## HfSSe (space group C2/m)
rev-vdW-DF2 results
volume: 23.8 Å³/atom

## CdIn2Se4 (space group P-42m), -3.6% uniaxial strain along [100], other dimensions held
PBEsol results
mean distance to the nearest neighbour: 2.596 Å
shortest distance from Cd to its first shell of neighbours: 2.622 Å
longest distance from Cd to its first shell of neighbours: 2.622 Å

## CdHgSSe (space group P3m1)
PET-OMAD-S (machine-learned potential) results
remark: without LO-TO splitting
highest zone-center phonon frequency: 272 cm-1

## VMoO$_{5}$ (space group Amm2)
HSE06 results
largest spin moment on one atom: 0.689 μB
measured: VMoO5 (P4/n): ordered moment = 0.41 μB (for V, 2 K, neutron powder diffraction)

## ordered CrS$_{0.5}$Se$_{0.5}$ (space group P3m1)
PBEsol results
remark: doubtful
formation energy: -0.12 eV/atom

## CsCl-type YCu
SCAN results
density of states within about 0.2 eV of the Fermi level: 0.541 states/eV per atom
mean Fermi velocity: 6.397 10⁵ m/s

## AlGaHfMoO$_{8}$ (space group Cm), (010) in-plane biaxial strain of -2.4%
PET-MAD-S 1.6 (machine-learned potential) results
volume: 11.9 Å³/atom

## NaCuH2S2 (space group Pccm), -0.5% biaxial strain in the (010) plane
r²SCAN results
mean electron effective mass: 0.42 m_e

## Ge$_{11}$Sn$_{3}$ (space group Cm)
GFN1-xTB (tight binding) results
volume: 25.8 Å³/atom

## TaCoAl (space group Cmmm)
r²SCAN results
theoretical band gap: 0.00 eV

## InAlO$_{3}$ (space group Imma)
SevenNet-0 (machine-learned potential) results
volume: 10.3 Å³/atom

## BiSbS$_{3}$, ultrathin sheet, in-plane ε$_{xx}$ = ε$_{yy}$ = +0.8%
PBEsol results
remark: without LO-TO splitting
highest zone-center phonon frequency: 270 cm-1

## Ge$_{5}$Si (space group P$\bar{3}$m1)
GFN1-xTB (tight binding) results
shear modulus (Hill average): 36.10 GPa
Young's modulus (Hill average): 92.49 GPa
elastic constant C11: 122.8 GPa
elastic constant C12: 47.81 GPa
elastic constant C13: 40.92 GPa
elastic constant C33: 128.6 GPa

## FeCoB$_{2}$ (space group I$\bar{4}$m2)
LDA results
net magnetic moment: 0.38 μB/atom

## ZrSn$_{3}$S$_{8}$, ultrathin sheet, uniaxial strain ε$_{yy}$ = +1.5%, y in-plane and ⊥ shortest lattice vector
r²SCAN results
electron affinity: 5.95 eV

## Ba$_{2}$NbSnO$_{6}$ (space group I4/m)
r²SCAN results
density: 6.505 g/cm³
mean distance to the nearest neighbour: 2.183 Å
lattice constant a: 5.926 Å
lattice constant c: 8.464 Å
mean distance from the Ba site to its 8 nearest neighbours: 2.882 Å

## hcp Ag (space group P63/mmc)
PBE results
elastic Debye temperature: 219.6 K
measured: Ag (fcc, Fm-3m): Debye temperature = 215 K (298 K)

## TiO$_{2}$ (space group P4$_{2}$/nmc), keeping the HfO$_{2}$ lattice
GW (G₀W₀@PBE) results
theoretical band gap: 2.83 eV
measured: unstrained TiO2 (phase not stated): band gap = 3.05 eV (above 800 K)

## In$_{2}$AlP$_{2}$Sb (space group I$\bar{4}$m2), +1.5% biaxial strain in (001), no Poisson relaxation
HSE06@PBE results
theoretical band gap: 0.75 eV

## Ga$_{3}$ScO$_{6}$ (space group R$\bar{3}$), ordered R$\bar{3}$ structure with 50% unlike-atom pairs
PBE results
remark: doubtful
hole mass (harmonic mean over directions): 2.093 m_e

## ordered AlP$_{0.5}$As$_{0.5}$ (space group P3m1), under +3.6% shear between [1$\bar{1}$00] and [0001]
PBEsol results
remark: without LO-TO splitting
highest zone-center phonon frequency: 413 cm-1

## Pt$_{2}$In$_{3}$Sn (space group R3m)
optB88-vdW results
volume: 23.3 Å³/atom

## CoB (space group Pnma), +1.2% uniaxial strain along [010]
PBE results
energy relative to the unstrained cell: 1.014 meV/atom
uniaxial stress, positive in tension: 3.949 GPa

## ScAl$_{5}$N$_{6}$ (space group R3)
PBEsol results
remark: doubtful
hole mass (harmonic mean over directions): 0.755 m_e

## MgZnO2 (space group P3m1), -1.2% biaxial strain in the (0001) plane
GLLB-SC results
theoretical smallest direct gap: 3.179 eV
measured: MgZnO2 (alloy, P63mc): band gap = 4.5 eV (film)

## CaPbHfTiO$_{6}$ (space group Pm), at a pressure of 12 GPa
r²SCAN results
remark: doubtful: the cells may differ in a second way, such as a distortion that only some of them made, so their differences needn't come from the stated change
lattice constant a: 3.895 Å
lattice constant b: 3.894 Å
lattice constant c: 7.975 Å
density: 7.820 g/cm³
mean distance to the nearest neighbour: 2.030 Å
shortest distance from O to its first shell of neighbours: 1.764 Å

## hexagonal Co2Ge (space group P63/mmc)
PBEsol results
lattice constant a: 3.948 Å
lattice constant c: 4.930 Å
density: 9.506 g/cm³
mean distance to the nearest neighbour: 2.341 Å
measured: a = 3.92, c = 5 Å (NiAs type), density = 8.91 g/cm³ (hexagonal, theoretical)

## ordered MnP$_{0.5}$As$_{0.5}$ (space group Pmc2$_{1}$), (001) in-plane biaxial strain of +1.5%
PBE results
volume: 13.4 Å³/atom

## NaFe$_{2}$Ge$_{3}$O$_{9}$ (space group P$\bar{1}$)
r²SCAN results
net magnetic moment: 0.05 μB/atom

## Mn$_{2}$ZrTiO$_{6}$ (space group R3)
SevenNet-0 (machine-learned potential) results
remark: not the ground state
lowest optical phonon at the zone centre (negative if imaginary): 107.1 cm⁻¹

## MnNiAs$_{2}$ (space group P$\bar{3}$m1), (0001) in-plane biaxial strain of -2.4%
PBE results
remark: not the ground state
volume: 14.6 Å³/atom

## Zn$_{4}$InFeO$_{7}$ (space group P6$_{3}$/mmc)
r²SCAN results
net magnetic moment: 0.38 μB/atom